First-principles data

When AlBP2 (space group P-4m2) is calculated with PBE+D3(BJ), the calculated energy band gap is 0.7 eV.
When a sheet of MoTe2 is calculated with HSE06 (remark: doubtful: the step to a band edge, which was taken from another method's bands, may not hold here), the calculated energy band gap is 1.7 eV.
When a (100)-oriented tetragonal BaCu2S2 surface (slab thickness = 3.9 Å) is calculated with PBE, the calculated energy band gap is 0.3 eV. Experimentally, bulk BaCu2S2 (phase not stated) has a band gap of 2.3 eV.
When a (11-20)-oriented Al4PAsSb2 surface (space group R3m) (slab thickness = 10.5 Å) is calculated with HSE06, the calculated energy band gap is 1.2 eV.
When the (11-20) surface of FePt2Ni4 (space group R-3m) (4.0 Å film) is calculated with PBE, the calculated energy band gap is 0.0 eV.
We ran HSE06@PBE on a (110)-oriented sphalerite-type cadmium selenide surface (slab thickness = 12.9 Å) and found that its calculated energy band gap is 1.9 eV. When bulk CdSe (zincblende, F-43m) is measured, the band gap is 1.67 eV.
We ran WC on Ga3AlO6 (space group Cm) and found that its calculated energy band gap is 2.2 eV. Measurements on Al0.5Ga1.5O3 (alloy, monoclinic beta, C2/m) find a band gap of 5.15 eV (film, XPS energy loss onset).
When the (100) surface of LiC (space group Immm) (9.1 Å film) is calculated with HSE06@PBE, the calculated energy band gap is 4.7 eV.
When InGaSSe (space group R3m) is calculated with revPBE, the calculated energy band gap is 0.7 eV.
When a sheet of WMoS4 (space group Pmmn) (1 layer) is calculated with LDA, the calculated energy band gap is 1.7 eV. In the lab, WMoS4 (alloy, P63/mmc) shows a band gap of 2.2 eV (1 layer, 300 K, scanning tunnelling spectroscopy).
When a two-dimensional (2D) nanosheet of Ga2SeS (space group P3m1) (3-layer-thick film) is calculated with HSE06@PBE, the calculated energy band gap is 2.1 eV.
We ran PBEsol on a (010)-oriented Al4PAs3 surface (space group Cm) (slab thickness = 6.0 Å) and found that its calculated energy band gap is 1.0 eV.
When Cd2ZnS2Se (space group P3m1) is calculated with PBE0@PBE, the calculated energy band gap is 2.2 eV.
We ran PBEsol on manganese diselenide (space group Pa-3) (remark: not the ground state) and found that its calculated energy band gap is 0.0 eV.
We ran HSE06@PBE on a (010)-oriented Ge2SeTe surface (space group Cm) (slab thickness = 10.1 Å) and found that its calculated energy band gap is 1.2 eV.
We ran PW91 on ZrTaIr2Si2 (space group Pmn21) and found that its calculated energy band gap is 0.0 eV.
When a (11-20)-oriented PdAu surface (space group R-3m) (slab thickness = 4.2 Å) is calculated with PBE, the calculated energy band gap is 0.0 eV.
When a (010)-oriented aluminium hydride surface (space group Pnnm) (slab thickness = 7.3 Å) is calculated with PBEsol (remark: doubtful: the cells may differ in a second way, such as a distortion that only some of them made, so their differences needn't come from the stated change), the calculated energy band gap is 2.5 eV. Measurements on bulk AlH3 (R-3c) find an optical gap of 3.72 eV (powder, UV-vis diffuse reflectance absorption edge).
When a (110)-oriented γ-cuprous iodide surface (space group F-43m) (slab thickness = 10.5 Å) is calculated with optB88-vdW, the calculated energy band gap is 1.7 eV. In the lab, bulk CuI (F-43m) shows a band gap of 3.1 eV (approximate value).
We ran PBE on a (10-10)-oriented NbSiC2 surface (space group P63mc) (slab thickness = 5.5 Å) and found that its calculated energy band gap is 0.0 eV.
We ran PBE+D3(BJ) on Mo4S3Se2Te3 (space group Pm) and found that its calculated energy band gap is 0.6 eV.
When a (110)-oriented zinc-blende indium bismuthide surface (slab thickness = 4.8 Å) is calculated with r2SCAN, the calculated energy band gap is 0.9 eV.
When a thin film exposing the (100) face of W3Ge2Si4 (~12 Å thick ({112} of the parent tetragonal lattice), outermost Si replaced by Ta) is calculated with PBE, the calculated energy band gap is 0.0 eV.
We ran PBEsol on a (110)-oriented MgCdSe2 surface (space group Pmn21) (slab thickness = 7.6 Å) and found that its calculated energy band gap is 1.1 eV.